double perovskite BaYCo2O5 (Pmma): calculated and measured properties

Volume
- calculated, DFT (r2SCAN): 12.51 Å³/atom
- expt.: 12.52 Å³/atom (diffraction)